Simulation summary

At the PBE level, a (11-20)-oriented trigonal MgZnO2 surface [P3m1, trigonal] (9.9 Å thick) shows a calculated band gap of 2.0 eV. Experiment gives MgZnO2 (alloy, P63mc) a band gap of 4.5 eV (film).
At the PBE level, C substituting for N (site 1 of 8) in Ge3Si3N8 [Pm] (12.5% C) (remark: doubtful) shows a net spin moment of the cell of 0.109 μB and a largest spin moment on one atom of 0.044 μB.
At the SCAN level, a neutral O vacancy defect (site 6 of 8) in triclinic Mg3In2SiO8 [P1, triclinic] (28-site supercell) shows a calculated widest gap near the Fermi level of 1.666 eV and a calculated gap between filled and empty levels of 1.666 eV.
At the PBEsol level, Fe substituting for Mo in WMoSi4 [C2/m] (16.7% Fe) shows a lattice constant a of 8.415 Å, a lattice constant b of 3.190 Å, a lattice constant c of 6.378 Å, a mean distance from the doped site to its 10 nearest neighbours of 2.568 Å and a change in volume per atom of -0.805 %.